Calculated properties

## rhombohedral KBe$_{2}$BO$_{3}$F$_{2}$ [R32, #155]
DFT-PBEsol results
remark: without LO-TO splitting
highest zone-center phonon: 1298 cm⁻¹

## trigonal Ca$_{4}$AlGa$_{3}$Si$_{4}$H$_{4}$ [P3m1, #156]
DFT-PBEsol results
density: 3.216 g/cm³
mean distance to the nearest neighbour: 2.070 Å
lattice constant a: 8.145 Å
lattice constant c: 4.609 Å
mean distance from the Ca site to its 3 nearest neighbours: 2.370 Å

## cuprite cuprous oxide
DFT-PBE results
lowest optical phonon at the zone centre (negative if imaginary): 68.89 cm⁻¹

## Sr2HfZrO6 [Amm2], at 8 GPa
DFT-PBE results
volume: 13.7 Å³ per atom

## orthorhombic Nb$_{2}$S$_{5}$ [Pbam, #55]
DFT-PBE results
density: 2.902 g/cm³
mean distance to the nearest neighbour: 2.293 Å
lattice constant b: 15.63 Å
lattice constant c: 4.050 Å
shortest distance from Nb to another atom: 2.243 Å

## Cd2SSe [I212121], +2% biaxial strain in the (001) plane
DFT-r2SCAN results
hole mass (harmonic mean over directions): 0.285 m_e
energy relative to the unstrained cell: 2.596 meV/atom
mean in-plane stress, positive in tension: 0.818 GPa

## rhombohedral Zr$_{3}$TiZn$_{8}$ [R3m, #160]
DFT-PBEsol results
volume: 15.6 Å³ per atom

## TaNbN2 [P2/m], at 6 GPa
DFT (LDA) results
volume: 10.2 Å³ per atom

## GaAl2P2As [Imm2], +3% shear strain between [001] and [100]
CHGNet 0.3.0+D3(BJ) (machine-learned potential) results
remark: without LO-TO splitting
highest zone-center phonon: 351 cm⁻¹

## orthorhombic Y$_{2}$Re$_{4}$SiGeC$_{2}$ [Amm2, #38], at 12 GPa
SCAN results
density of states within about 0.2 eV of the Fermi level: 0.445 states/eV per atom

## cinnabar-type mercury telluride, +0.75% biaxial strain in the (0001) plane
DFT-r2SCAN results
lowest optical phonon at the zone centre (negative if imaginary): 21.17 cm⁻¹

## tetragonal Ta$_{2}$SnTiO$_{8}$ [I$\bar{4}$2m, #121]
r2SCAN+rVV10 results
remark: doubtful
electron effective mass: 1.00 electron masses

## hexagonal titanium dioxide [P6$_{2}$22, #180]
optB86b-vdW results
volume: 19.9 Å³ per atom
expt.: TiO2 (P42/mnm): volume = 10.41 Å³/atom (diffraction)

## trigonal CdZnS$_{2}$ [P3m1, #156], on the lattice of CdZnSe2
DFT-PBEsol results
remark: without LO-TO splitting
highest zone-center phonon: 263 cm⁻¹

## trigonal HgZnSTe [P3m1, #156], at 1.5 GPa
DFT-PBEsol results
remark: without LO-TO splitting
highest zone-center phonon: 270 cm⁻¹

## monoclinic CoPd$_{3}$Ge$_{2}$Si$_{2}$ [Pm, #6], at 9 GPa
DFT-r2SCAN results
computed band gap: 0.00 eV